[DFT (LDA)] triclinic CuV2O6: lattice constant a = 3.537 Å, lattice constant b = 4.794 Å, lattice constant c = 6.245 Å, density = 4.719 g/cm³, mean distance to the nearest neighbour = 1.734 Å, shortest distance between two atoms = 1.661 Å
[DFT-PBE] TiSi3C4 (P3m1), antimony dopant on a silicon site (site 1 of 3), 1 in 12: lattice constant a = 3.165 Å, lattice constant c = 10.58 Å, mean distance from the doped site to its 4 nearest neighbours = 2.092 Å, change in volume per atom = 2.901 %
[DFT-PBEsol] TiHfNbC3 (P3m1), nitrogen dopant on a carbon site (next to 3 Hf and 3 Nb), 16.7% N: lattice constant a = 3.145 Å, lattice constant c = 7.669 Å, mean distance from the doped site to its 6 nearest neighbours = 2.257 Å, change in volume per atom = -0.813 %
[DFT-PBEsol] SnAsSe3, Ga substituting for Sn in a sheet, 1 in 6: lattice constant a = 6.803 Å, height between the outermost atoms = 3.594 Å, mean distance from the doped site to its 6 nearest neighbours = 2.736 Å, change in area per atom = -1.631 %
[DFT-r2SCAN] YRu3B2 (P6/mmm), phosphorus dopant on a boron site, 25% P: lattice constant a = 5.566 Å, lattice constant c = 3.070 Å, mean distance from the doped site to its 6 nearest neighbours = 2.275 Å, change in volume per atom = 4.816 %
[DFT-PBEsol] hexagonal close-packed Ni: lattice constant a = 2.447 Å, lattice constant c = 4.014 Å, density = 9.363 g/cm³, mean distance to the nearest neighbour = 2.447 Å, shortest distance between two atoms = 2.447 Å [lab value: a = 2.5, c = 4.09 Å (α, hcp); Ni (fcc, Fm-3m): density 8.9 g/cm³ (298 K)]
[DFT-PBEsol] rock-salt InN (Fm-3m): lattice constant a = 4.640 Å
[DFT-r2SCAN] MgSb2O6 (P4_2/mnm): lattice constant a = 4.664 Å, lattice constant c = 9.261 Å [lab value: a = 4.68, c = 9.21 Å (bystromite, natural mineral)]
[r2SCAN+D3(BJ)] ordered W0.5Mo0.5S2 (P-6m2), niobium dopant on a tungsten site, 1 in 4: lattice constant a = 3.197 Å, lattice constant c = 12.19 Å, mean distance from the doped site to its 6 nearest neighbours = 2.436 Å, change in volume per atom = 0.377 %
[PBE+D3(BJ)] tetradymite-type Sb2SeTe2, iodine dopant on a selenium site, 25% I: lattice constant a = 4.263 Å, lattice constant c = 29.11 Å, mean distance from the doped site to its 6 nearest neighbours = 3.206 Å, change in volume per atom = 2.935 %
[PBE+D3(BJ)] HfSSe (Cm): lattice constant a = 13.51 Å, lattice constant b = 3.660 Å, lattice constant c = 8.693 Å, β of the conventional cell = 105.4 °
[PBE+D3(BJ)] Al2Te3 (R3): lattice constant a = 7.170 Å, lattice constant c = 20.69 Å
[DFT-PBEsol] ZnSnO3 (R32), indium dopant on a tin site, 1 in 8: lattice constant a = 5.279 Å, lattice constant c = 14.24 Å, mean distance from the doped site to its 6 nearest neighbours = 2.184 Å, change in volume per atom = 0.143 %
[DFT-PBEsol] ZnP2 (I4_122): lattice constant a = 7.217 Å, lattice constant c = 4.151 Å, density = 3.912 g/cm³, mean distance to the nearest neighbour = 2.274 Å, mean distance from Zn to its 4 nearest neighbours = 2.422 Å [lab value: ZnP2 (β, monoclinic, P21/c): density 3.55 g/cm³]
[DFT-PBEsol] ordered InAs0.8Sb0.2 (I-4m2): lattice constant a = 4.377 Å, lattice constant c = 30.77 Å, density = 5.608 g/cm³, mean distance to the nearest neighbour = 2.663 Å, shortest distance between two atoms = 2.649 Å
[DFT-PBEsol] Cu, (001) film, about 14 Å thick: lattice constant a = 2.516 Å, mean distance to the nearest neighbour = 2.502 Å, height between the outermost atoms = 12.46 Å
[DFT-PBEsol] Hf2Ti2NbN5 (Imm2): lattice constant a = 3.087 Å, lattice constant b = 4.380 Å, lattice constant c = 15.47 Å
[DFT (LDA)] Fe5B2Si (I4/mcm), manganese dopant on an iron site (4-fold site), 10% Mn: lattice constant a = 5.419 Å, lattice constant c = 9.828 Å, mean distance from the doped site to its 4 nearest neighbours = 2.161 Å, change in volume per atom = -0.333 %
[r2SCAN+D3(BJ)] 1T-SnSe2 (P-3m1), bismuth dopant on a tin site, 1 in 9: lattice constant a = 3.848 Å, lattice constant c = 6.208 Å, mean distance from the doped site to its 6 nearest neighbours = 2.846 Å, change in volume per atom = 0.937 %
[DFT-PBEsol] HfZrGe2O8 (I-4), Al substituting for Ge (site 2 of 2), 1 in 4: lattice constant a = 4.866 Å, lattice constant c = 10.47 Å, mean distance from the doped site to its 4 nearest neighbours = 1.802 Å, change in volume per atom = -0.144 %
[DFT-r2SCAN] scheelite-type YVO4: lattice constant a = 5.034 Å, lattice constant c = 11.20 Å, density = 4.770 g/cm³, mean distance to the nearest neighbour = 1.832 Å, shortest distance between two atoms = 1.727 Å [lab value: a = 5.04, c = 11.24 Å (powder, X-ray diffraction); YVO4 (I41/amd): density 4.22 g/cm³ (298 K)]
[DFT-PBE] Al3As2Sb (P3m1), phosphorus dopant on an arsenic site (site 1 of 2), 1 in 8: lattice constant a = 4.158 Å, lattice constant c = 10.20 Å, mean distance from the doped site to its 4 nearest neighbours = 2.447 Å, change in volume per atom = -1.014 %
[DFT-PBEsol] Au3Ag2Cu7 (P-4m2): lattice constant a = 3.775 Å, lattice constant c = 11.55 Å
[DFT-PBEsol] InGaN2 (P-4m2): lattice constant a = 3.336 Å, lattice constant c = 4.785 Å, density = 6.627 g/cm³, mean distance to the nearest neighbour = 2.014 Å, mean distance from N to its 4 nearest neighbours = 2.056 Å
[DFT-PBE] C, substitutional boron atom in a sheet, 1 in 32: lattice constant a = 2.481 Å, height between the outermost atoms = 0.000 Å, mean distance from the doped site to its 3 nearest neighbours = 1.495 Å, change in area per atom = 1.030 %
[DFT-r2SCAN] SrCu2As2 (I4/mmm), zinc dopant on a copper site, 1 in 10: lattice constant a = 4.151 Å, lattice constant c = 11.22 Å, mean distance from the doped site to its 4 nearest neighbours = 2.513 Å, change in volume per atom = 1.804 %
[DFT-PBEsol] ordered Sc0.75Al0.25N (C2/m): lattice constant a = 10.25 Å, lattice constant b = 3.096 Å, lattice constant c = 5.381 Å, density = 4.297 g/cm³, mean distance to the nearest neighbour = 2.158 Å, β of the conventional cell = 99.55 °
[DFT-r2SCAN] CdMgSSe (Pmm2), As substituting for S, 1 in 8: lattice constant a = 4.220 Å, lattice constant b = 4.235 Å, lattice constant c = 5.807 Å, mean distance from the doped site to its 4 nearest neighbours = 2.626 Å, change in volume per atom = 0.975 %
[DFT-PBE] ordered Ge0.5Si0.5O2 (P2_1): lattice constant a = 5.077 Å, lattice constant b = 5.115 Å, lattice constant c = 7.147 Å, density = 2.948 g/cm³, mean distance to the nearest neighbour = 1.673 Å, β of the conventional cell = 90.28 °
[DFT-PBEsol] IrCo3GeSi3 (R3), Au substituting for Ir, 1 in 4: lattice constant a = 6.393 Å, lattice constant c = 7.966 Å, mean distance from the doped site to its 13 nearest neighbours = 2.651 Å, change in volume per atom = 1.107 %
[DFT-PBEsol] RuCo6 (C2/m): lattice constant a = 7.860 Å, lattice constant b = 3.493 Å, lattice constant c = 5.532 Å, density = 10.04 g/cm³, mean distance to the nearest neighbour = 2.438 Å, β of the conventional cell = 97.90 °
[DFT-PBEsol] Zr2NbN3 (P-3m1): lattice constant a = 3.176 Å, lattice constant c = 7.782 Å